Computed values

| Formula | Symmetry | Case | Theory | Volume [Å³ per atom] | observed |
|---|---|---|---|---|---|
| cubic ZrC | - | pressure: 12 GPa | SCAN | 12.4 | ZrC (Fm-3m) at ambient pressure: volume = 12.98 Å³/atom (298 K, diffraction) |
| cubic BP | - | - | rSCAN | 11.6 | volume = 11.68 Å³/atom (diffraction) |
| rock-salt NaCl | - | - | PBEsol | 21.9 | volume = 21.99 Å³/atom (293 K, diffraction) |
| xenotime-type LuAsO$_4$ | - | - | PBEsol | 12.7 | volume = 12.53 Å³/atom (diffraction) |
| CsCl-type MgLi | - | - | PET-OMat-S (machine-learned potential) | 20.1 | - |
| fcc Cu | - | -1.5% (001) biaxial strain | r²SCAN | 11.3 | unstrained Cu (Fm-3m): volume = 11.81 Å³/atom (diffraction) |
| face-centered cubic Au | - | +1% (001) biaxial strain | PBEsol | 17.0 | unstrained Au (Fm-3m): volume = 16.88 Å³/atom (293 K, diffraction) |
| AuLaGe | P6$_3$mc, no. 186 | - | PBE | 24.3 | volume = 23.45 Å³/atom (diffraction) |